Computed values

* AlB2-type HfB₂ [P6/mmm], -1% uniaxial strain along [1-100]: rSCAN cell volume per atom 9.8 Å3/atom [experiment: unstrained HfB2 (P6/mmm): volume = 9.90 Å³/atom (diffraction)]
* Cs2MoOBr5 [I4mm]: DFT-HSE06 cell volume per atom 36.2 Å3/atom
* SrBaZnN₂ [I4mm]: DFT-PBEsol cell volume per atom 20.3 Å3/atom
* Al2BiSbTe4 [P2/m]: MS2 cell volume per atom 26.8 Å3/atom
* ZnRh2 [Fd-3m]: HSEsol cell volume per atom 14.6 Å3/atom
* half-Heusler MnCoTe, -3% uniaxial strain along [111]: rMS-RPBEl cell volume per atom 16.3 Å3/atom
* In₂GaN₃ [P3̄m1], at 15 GPa: GFN1-xTB (tight binding) cell volume per atom 11.9 Å3/atom
* MgZn₄Se₂Te₃ [R3m], +2% uniaxial strain along [1-100]: DFT-r2SCAN cell volume per atom 27.3 Å3/atom
* AgCuCdSiSe₄ [I4̄], +2.4% uniaxial strain along [110]: SevenNet-0 (machine-learned potential) cell volume per atom 24.9 Å3/atom
* NbV₃O₁₀ [Pm]: MACE-MPA-0+D3(BJ) (machine-learned potential) cell volume per atom 13.3 Å3/atom
* AgHSe [Aem2], +1% biaxial strain in the (100) plane: rVV10 cell volume per atom 20.9 Å3/atom
* In₃AlAs₄ [R3m]: PET-OMat-S (machine-learned potential) cell volume per atom 28.0 Å3/atom
* AgAl₇ [P4/mmm]: HSEsol cell volume per atom 16.2 Å3/atom
* Mg₈Cu₂AlZn [P422], -0.5% uniaxial strain along [001]: DFT-HSE06 cell volume per atom 19.3 Å3/atom
* ZrTiO₄ [I4̄m2]: DFT-r2SCAN cell volume per atom 12.9 Å3/atom
* MgPbSn2Te4 [P2/m]: PET-MAD-S 1.6 (machine-learned potential) cell volume per atom 31.8 Å3/atom
* In₂SbTe [P4/mmm]: DFT-r2SCAN cell volume per atom 29.0 Å3/atom
* Cs2SnHgBr6 [R-3], +3.6% biaxial strain in the (0001) plane: DFT-HSE06 cell volume per atom 38.6 Å3/atom
* NaAlSiSe₄ [I4̄]: HSE12 cell volume per atom 26.4 Å3/atom
* Rb₂SnCl₂Br₄ [C2/m]: DFT-r2SCAN cell volume per atom 33.0 Å3/atom
* CaCu₂As₂ [P3̄m1]: DFT-PBEsol cell volume per atom 18.6 Å3/atom
* ZrMoS4 [Cm]: optB86b-vdW cell volume per atom 19.5 Å3/atom
* Co₄GaAlSn₂ [Pmmm]: MACE-MPA-0 (machine-learned potential) cell volume per atom 13.4 Å3/atom
* In₃BAl₂Sb₆ [Pmm2]: DFT-PBEsol cell volume per atom 29.5 Å3/atom
* BaCO₃ [R3m], -0.5% biaxial strain in the (0001) plane: rev-vdW-DF2 cell volume per atom 14.6 Å3/atom [experiment: unstrained BaCO3 (Pnma): volume = 15.23 Å³/atom (298 K, diffraction)]
* PbZnS₂ [Pmn2₁]: DFT (LDA) cell volume per atom 22.8 Å3/atom
* Ca₃ZnO₄ [Cmmm], -1.6% uniaxial strain along [001]: DFT (LDA) cell volume per atom 12.1 Å3/atom
* HfAgGa [P-6m2]: DFT-PBEsol cell volume per atom 17.5 Å3/atom
* Ba₃Au₂Hg₂As₄ [P3̄m1]: MACE-MPA-0 (machine-learned potential) cell volume per atom 28.3 Å3/atom
* ScZnAlO₄ [R3m], +1.2% uniaxial strain along [0001]: DFT-PBEsol cell volume per atom 10.8 Å3/atom
* Pd2AgCu3 [P4/mmm]: DFT-r2SCAN cell volume per atom 13.6 Å3/atom
* rock-salt CaO [Fm-3m]: MS2 cell volume per atom 14.0 Å3/atom [experiment: volume = 13.94 Å³/atom (298 K, diffraction)]